Simulation summary

In experiments on CO2 (Pa-3), the volume is 14.82 Å³/atom (150 K, diffraction). Calculations on CO2 (space group P42/mnm) (started as P41212) with HSE06+D3 (remark: doubtful: two programs disagree under rVV10) yield a V/N of 15.2 A^3/atom.
Calculations on Y2NBi (space group P4/nmm) (+2.25% shear strain between [100] and [001]) with HSE06 hybrid DFT yield an average DOS within approximately ±0.2 eV of the Fermi level of 0.037 states/eV per atom.
With MGGAC, we obtain for ZnBi2S4 (space group P-3m1) a CBM effective mass of 0.80 m0.
With HSE12s, we obtain for Os4O5 (space group Cmcm) (on the lattice of Fe4O5) a calculated electronic band gap of 0.00 eV.
With GFN1-xTB (tight binding), we obtain for InAl2P2As (space group P3m1) an elastic stiffness c44 of 17.46 GPa, a Poisson's ratio (Voigt–Reuss–Hill average) of 0.337, a Vickers hardness (empirical model) of 3.617 GPa, a v_L (polycrystal) of 5.144 km/s, a polycrystalline shear wave velocity of 2.552 km/s and a θ_D^el of 299.8 K.
With r2SCAN meta-GGA, we obtain for Sc3Se2S2 (space group C2/m) (-2% uniaxial strain along [010]) a longest Sc–neighbour distance in the first coordination sphere of 2.769 angstrom and a mean lateral strain ε_lat of 0.530 %.
Calculations on C3H5F5NNb (space group Pna21) with rVV10 (remark: without LO-TO splitting) yield an ω_max(Γ) of 3081 cm-1.
Calculations on Fe2Si (space group P-3m1) (+1.6% uniaxial strain along [0001], other dimensions held) with HSE12 yield a calculated electronic band gap of 0.00 eV.
With DFT (PBEsol), we obtain for ErNiO2 (space group R-3m) (remark: not the ground state) a calculated electronic band gap of 0.00 eV.
With r2SCAN meta-GGA, we obtain for LuScNb2Si2 (space group P4mm) a V/N of 19.2 A^3/atom.
Calculations on CoNi4Al5 (space group P3m1) (at 8 GPa) with PBEsol+DMFT yield a largest screened d-shell local moment in the paramagnetic phase of 0.475 Bohr magnetons, an instantaneous d-shell moment (maximum over sites) of 1.480 Bohr magnetons and a QP mass enhancement of 1.513.
With DFT (PBEsol), we obtain for MgZrSe2 (space group P63/mmc) an E_f of -1.29 eV per atom.
With r2SCAN+rVV10, we obtain for Ga5B3N7Sb (space group P3m1) a V/N of 10.9 A^3/atom.
Calculations on InBiSb2S3Te3 (space group Pm) with SevenNet-0+D3(BJ) (machine-learned potential) yield a V/N of 27.9 A^3/atom.
Calculations on MnGe4S5 (space group I4) with DFT (PBEsol) (remark: not the ground state) yield a V/N of 18.6 A^3/atom.
Calculations on SrAgIn (space group P-62m) with PET-MAD-S 1.6 (machine-learned potential) yield an E_f of -0.44 eV per atom.
Calculations on MoCo4Pt (space group F-43m) (+1% biaxial strain in the (001) plane) with DFT (PBEsol) yield a mass per unit volume of 12.45 g cm⁻³, an average nearest-neighbor distance of 2.436 angstrom, a min. Mo–1NN distance of 2.690 angstrom, a longest Mo–neighbour distance in the first coordination sphere of 2.836 angstrom and an ε_zz (z normal to the (001) plane) of -0.802 %.
Calculations on Co3Pt2Ni3 (space group R-3m) with EAM (force field) yield a V/N of 11.5 A^3/atom.
With WC, we obtain for Ni3Ag2CuSn2 (space group Pm) an average DOS within approximately ±0.2 eV of the Fermi level of 0.544 states/eV per atom.
Calculations on Ta2Re (space group I4/mmm) with r2SCAN meta-GGA yield an elastic stiffness c13 of 172.1 GPa, an elastic stiffness c33 of 414.9 GPa, an elastic stiffness c44 of 137.0 GPa, a Poisson's ratio (Voigt–Reuss–Hill average) of 0.279, a v_L (polycrystal) of 4.952 km/s and a polycrystalline shear wave velocity of 2.742 km/s.
With SOGGA, we obtain for SrZnGe2O6 (space group R-3) a V/N of 13.2 A^3/atom.
Calculations on PbAg2SnS4 (space group I222) (on the lattice of CaAg2SnS4) with HSE06 hybrid DFT yield a calculated lowest direct band-gap energy E_dir of 1.953 eV.
With DFT (PBEsol), we obtain for Ag2CdGeTe4 (space group I-42m) (-3% uniaxial strain along [100]) a V/N of 31.1 A^3/atom.
Calculations on YAlSi2 (space group P-3m1) with PET-OMat-S (machine-learned potential) (remark: without LO-TO splitting) yield an ω_max(Γ) of 382 cm-1.
With DFT (PBEsol), we obtain for Pt6GaSn (space group Fm-3m) (at 6 GPa) a V/N of 15.0 A^3/atom.
With r2SCAN-L, we obtain for perovskite Ti3AlN (+2.4% uniaxial strain along [001]) a V/N of 14.0 A^3/atom.
In experiments on Al4C3 (R-3m), a = 3.32, c = 24.95 Å (D7_1) and the density is 2.99 g/cm³ (theoretical density). With HSE06 hybrid DFT, we obtain for rhombohedral Al4C3 (space group R-3m) an a-axis length of 3.331 angstrom, a c-axis length of 24.94 angstrom, a mass per unit volume of 2.993 g cm⁻³, an average nearest-neighbor distance of 1.960 angstrom, a min. C–1NN distance of 1.913 angstrom and a longest C–neighbour distance in the first coordination sphere of 2.165 angstrom.
Calculations on BaTi2AlO6 (space group Cm) (-1% uniaxial strain along [001]) with DFT (PBEsol) yield a total magnetic moment per atom of 0.09 Bohr magnetons per atom.
With TASK, we obtain for Si2H7NS (space group Cc) (+0.75% biaxial strain in the (001) plane) (remark: doubtful) a direction-averaged hole mass m_h (harmonic mean) of 1.948 m0.
With DFT (PBEsol), we obtain for Ca2CdO3 (space group C2/m) an E_f of -2.41 eV per atom.
Calculations on SnSi2 (space group P6/mmm) with DFT-LDA yield an average DOS within approximately ±0.2 eV of the Fermi level of 0.530 states/eV per atom and a mean Fermi velocity ⟨v_F⟩ of 11.79 10⁵ m/s.
With HSE06 hybrid DFT, we obtain for Sr2RuMnO6 (space group P4/mbm) a total magnetic moment per atom of 0.63 Bohr magnetons per atom.